DFT results

| Formula | Symmetry | Case | Functional | Remark | Result | measured |
|---|---|---|---|---|---|---|
| MgRh2S4 | Fd-3m | on the lattice of MnRh2S4 | PBEsol | - | ν (Hill average) 0.419; longitudinal wave velocity of the polycrystalline aggregate 6.002 km s⁻¹; polycrystalline transverse sound velocity 2.246 km s⁻¹; elastic-constant Debye temperature TD 295.6 K | - |
| Cu3AsSe4 | Pc | - | PET-MAD-S 1.6 (machine-learned potential) | - | ΔHf -0.1 eV atom⁻¹ | Cu3AsSe4 (I-42m): formation enthalpy = -150 kJ/mol (at 298 K, by electromotive force measurements) |
| Ga3Al5PAs7 | Pm | uniaxially strained by +1.6% along [001] | HSE06 | - | theoretical Eg 1.9 eV | - |
| MnFe3PdNi5 | Pmm2 | - | PBEsol+SOC | - | magnetization M 1.4 μB per atom | - |
| InAl5AsSb5 | P3m1 | - | r2SCAN | - | ΔHf -0.3 eV atom⁻¹ | - |
| CoCu4In | F-43m | +1.6% (001) biaxial strain, out-of-plane dimension fixed | r2SCAN | doubtful: the cells may be in different spin or electronic states, so their differences needn't come from the stated change | magnetization M 0.3 μB per atom | - |
| IrCoCu2Al6 | P3m1 | - | LAK | - | D(E) averaged from about 0.2 eV below to about 0.2 eV above EF 0.229 states/eV per atom | - |
| TiCuPtAl | F-43m | - | HSE06 | - | theoretical Eg 0.0 eV | - |
| Y3Sc2SiTe5 | C2/m | +1.6% biaxial strain in the (010) plane | r2SCAN | - | D(E) averaged from about 0.4 eV below to about 0.4 eV above EF 0.321 states/eV per atom; energy relative to the unstrained structure 6.175 meV atom⁻¹; mean in-plane normal stress in the tension-positive convention 1.976 GPa | - |
| MoCuO4 | Cmmm | - | LDA | - | magnetization M 0.0 μB per atom | - |
| CsTlSnF6 | P312 | - | HSE06+BSE | - | electron–hole binding energy of the lowest direct excitonic state 2.121 eV; lowest bright exciton energy 4.034 eV; refractive index at λ = 589 nm from the Bethe–Salpeter equation 1.643 | - |
| Bi2SbTe4 | Imma | - | r²SCAN+SOC | - | D(E) averaged from about 0.4 eV below to about 0.4 eV above EF 0.352 states/eV per atom | - |
| Cd2Mg3S3Se2 | Imm2 | - | r2SCAN | - | distance from Cd to its farthest first-shell neighbor 2.636 Å | - |
| Mg5NbO6 | C2/m | - | r2SCAN | - | ν (Hill average) 0.336; longitudinal wave velocity of the polycrystalline aggregate 7.663 km s⁻¹; polycrystalline transverse sound velocity 3.806 km s⁻¹; elastic-constant Debye temperature TD 595.5 K | - |
| C3H3BrN2O3 | P21/m | -0.5% biaxial strain in the (001) plane | HISS | - | theoretical minimum direct band gap 4.667 eV | - |
| AlB2P2Sb | P3m1 | - | PBEsol | - | ΔHf 0.0 eV atom⁻¹ | - |
| Sc4LaZn | Pmma | - | PET-OMAD-S (machine-learned potential) | - | B0 45 GPa | - |
| Mn4Pd4Pt5 | I4/m | - | PET-OMat-S (machine-learned potential) | - | G_Hill 57.06 GPa; E_VRH 152.9 GPa; single-crystal elastic constant C11 208.0 GPa; single-crystal elastic constant C12 133.3 GPa; single-crystal elastic constant C13 135.5 GPa; single-crystal elastic constant C33 208.7 GPa | - |
| MoH3F3 | R3m | - | HSE06+D3 | - | theoretical minimum direct band gap 4.705 eV; hole effective mass (harmonic mean over directions) 1.512 m₀ | - |
| Ca2CuO3 | Immm | external pressure of 5 GPa | HSE06 | - | theoretical Eg 0.0 eV | Ca2CuO3 (Immm) at ambient pressure: band gap = 1.7 eV (electron spectroscopy) |
| Mg2SnSe4 | I-42m | - | SG4 | - | elastic-constant Debye temperature TD 173.6 K | - |
| Pd5CoCu4Bi2 | Cm | - | PBEsol | - | D(E) averaged from about 0.4 eV below to about 0.4 eV above EF 0.666 states/eV per atom; spin polarization ratio near the Fermi energy -40.91 %; maximum atom-resolved spin moment 1.869 Bohr magnetons | - |
| Ru2Ir3Co | Amm2 | uniaxially strained by -2% along [100] | LDA | - | D(E) averaged from about 0.2 eV below to about 0.2 eV above EF 1.053 states/eV per atom; spin polarization ratio near the Fermi energy -0.96 %; maximum atom-resolved spin moment 0.496 Bohr magnetons | - |
| Hg3Zn3Se4Te2 | P3m1 | -3% uniaxial strain along [0001] | HSEsol | - | theoretical Eg 0.5 eV | - |